Calculated properties

DFT-LDA run on 1T-ZrTe2, +3% [1-100] uniaxial strain finished: volume = 29 A^3/atom
DFT (r2SCAN) run on CaLa3Al8 (space group P3m1) finished: volume = 22 A^3/atom
DFT (PBEsol) run on Cd2Pb2STe3 (space group P3m1) finished: volume = 37 A^3/atom
rSCAN run on Co2AlSi2 (space group P-3m1) finished: volume = 12 A^3/atom
DFT (PBEsol) run on La2AgIn3 (space group P3m1), at 4.5 GPa finished: volume = 25 A^3/atom
HISS run on RbLiTeF6 (space group P312) finished: volume = 18 A^3/atom
DFT (r2SCAN) run on DyIrSi3 (space group I4mm), -2% uniaxial strain along [100] (remark: doubtful: the cells may be in different spin or electronic states, so their differences needn't come from the stated change) finished: volume = 17 A^3/atom
r²SCAN+D3(BJ) run on ScBr2Cl (space group C2/m) finished: volume = 29 A^3/atom
DFT (r2SCAN) run on CaTiPt2Sn (space group I-4m2) finished: volume = 21 A^3/atom
DFT (PBEsol) run on Li2LaAlO4 (space group I-42m) finished: volume = 11 A^3/atom
DFT (PBEsol) run on V5Ru (space group Cmmm), -1.5% isotropic strain within the (100) plane finished: volume = 13 A^3/atom
PET-OMAD-S (machine-learned potential) run on wurtzite GaSb (space group P63mc) finished: volume = 28 A^3/atom
vdW-DF3-opt2 run on CsGaTe2 (space group P42/m) finished: volume = 52 A^3/atom; vs experimental value: CsGaTe2 (C2/c): volume = 38.40 Å³/atom (diffraction)
rVV10 run on Hf2Sn3S10 (space group P-3m1) finished: volume = 23 A^3/atom
r²SCAN+SOC run on Nb4Au (space group I4/m) finished: volume = 18 A^3/atom
DFT (r2SCAN) run on WC-type MoN (space group P-6m2) finished: volume = 10 A^3/atom; vs experimental value: MoN (P63mc): volume = 10.01 Å³/atom (diffraction)